{"formula": "Fe2Pt3Pd7", "sg": "C2/m", "case": "+1.8% shear strain between [010] and [100]", "xc": "HSE06", "DOS near E_F (about ±0.4 eV) [states/eV per atom]": 0.502, "spin polarization near E_F [%]": -48.51, "largest local spin magnetic moment μ_spin [Bohr magnetons]": 3.814, "total energy per atom referenced to zero strain [meV per atom]": 1.255, "τ_shear [GPa]": 1.480}
{"formula": "B20 manganese monogermanide", "case": "spins up-up-down-down", "xc": "r2SCAN", "DOS near E_F (about ±0.2 eV) [states/eV per atom]": 0.481, "largest local spin magnetic moment μ_spin [Bohr magnetons]": 2.994, "measured": "MnGe (B20, P213): ordered moment 1.81 μB (for Mn, neutron powder diffraction)"}
{"formula": "orthorhombic ordered InAs0.5P0.5", "sg": "Imma", "xc": "vdW-DF3-opt2", "remark": "doubtful: it includes the strain energy of another functional's geometry", "formation energy from the elements [eV atom⁻¹]": -0.03}
{"formula": "trigonal TiSnS3Te", "sg": "P3m1", "xc": "LAK", "theoretical E_g [eV]": 0.00}
{"formula": "tetragonal Hg2GeSiAs4", "sg": "I-42m", "case": "on the lattice of Hg2SnSiAs4", "xc": "PBEsol", "DOS near E_F (about ±0.2 eV) [states/eV per atom]": 0.266}
{"formula": "monoclinic MnMoO4 (manganese molybdate)", "sg": "C2/c", "case": "on the lattice of CuMoO4", "xc": "rVV10", "mean distance to the closest neighbouring atom [Å]": 1.856, "mean distance d_avg of the 4 nearest atoms from the Mn site [Å]": 1.998}
{"formula": "orthorhombic Al2Ga3Hf3", "sg": "Pmmm", "xc": "r2SCAN", "Debye temperature from elastic constants [K]": 353.2}
{"formula": "CuCo7", "sg": "P-6m2", "xc": "PBEsol", "mean atomic volume [Å3/atom]": 10.5}
{"formula": "cubic AlNiPdHf", "sg": "F-43m", "xc": "r2SCAN", "theoretical E_g [eV]": 0.00}
{"formula": "In3BP2Sb2", "sg": "Cm", "xc": "PBEsol", "formation energy from the elements [eV atom⁻¹]": 0.15}
{"formula": "Zr2RuSi2", "sg": "Immm", "xc": "MS1", "theoretical E_g [eV]": 0.00}
{"formula": "orthorhombic HgSn2PbS4", "sg": "Cmmm", "xc": "PBEsol", "formation energy from the elements [eV atom⁻¹]": -0.37}
{"formula": "rhombohedral CaS2C2O6F6", "sg": "R-3", "xc": "rev-vdW-DF2", "formation energy from the elements [eV atom⁻¹]": -1.79}
{"formula": "tetragonal HfMnCu2S4", "sg": "I-42m", "case": "-1% biaxial strain in the (010) plane", "xc": "r2SCAN+rVV10", "effective mass of electrons [m_e]": 0.95}
{"formula": "PtMg7", "sg": "Fm-3m", "xc": "SevenNet-l3i5 (machine-learned potential)", "remark": "without LO-TO splitting", "highest phonon wavenumber at q = 0 (without LO–TO splitting) [cm-1]": 279}
{"formula": "rhombohedral SbB4P5", "sg": "R3m", "xc": "PET-MAD-S 1.6 (machine-learned potential)", "remark": "without LO-TO splitting", "highest phonon wavenumber at q = 0 (without LO–TO splitting) [cm-1]": 813}
{"formula": "LaCdAg3Si2", "sg": "Amm2", "xc": "N12", "remark": "doubtful: the k-mesh, or the interpolation on it, may be too coarse", "DOS near E_F (about ±0.2 eV) [states/eV per atom]": 0.337}
{"formula": "orthorhombic CoSc", "sg": "Cmcm", "xc": "PBEsol", "DOS near E_F (about ±0.2 eV) [states/eV per atom]": 0.839, "Fermi velocity averaged over the Fermi surface [10⁵ m/s]": 1.664}
{"formula": "YAlTa2O8", "sg": "I-4", "xc": "PBEsol", "theoretical E_g [eV]": 3.36}
{"formula": "cubic AlPt7", "sg": "Fm-3m", "xc": "MACE-MPA-0 (machine-learned potential)", "mean atomic volume [Å3/atom]": 15.4}
{"formula": "TiS2", "sg": "C2/m", "xc": "RPA@PBEsol", "remark": "doubtful: it includes the strain energy of another functional's geometry", "formation energy from the elements [eV atom⁻¹]": -1.47, "measured": "TiS2 (hexagonal, P-3m1): formation enthalpy -407.1 kJ/mol (298 K)"}
{"formula": "tetragonal CdPdSr2", "sg": "P4/mmm", "xc": "r2SCAN", "theoretical E_g [eV]": 0.00}
{"formula": "beta-Mg2P2O7", "sg": "C2/m", "xc": "LC-ωPBE", "onset energy of strong light absorption (abs. coeff. 10/μm) [eV]": 14.83, "reflectance (589 nm) [%]": 3.271, "refractive index at a wavelength of 589 nm": 1.442, "optical extinction coefficient at a wavelength of 589 nm": 0.000, "refractive index at a wavelength of 193 nm": 1.476, "optical extinction coefficient at a wavelength of 193 nm": 0.000, "measured": "Mg2P2O7 (P21/c): refractive index 1.602"}
{"formula": "rhombohedral LiInS", "sg": "R-3m", "xc": "PET-OMat-S (machine-learned potential)", "remark": "without LO-TO splitting", "highest phonon wavenumber at q = 0 (without LO–TO splitting) [cm-1]": 698}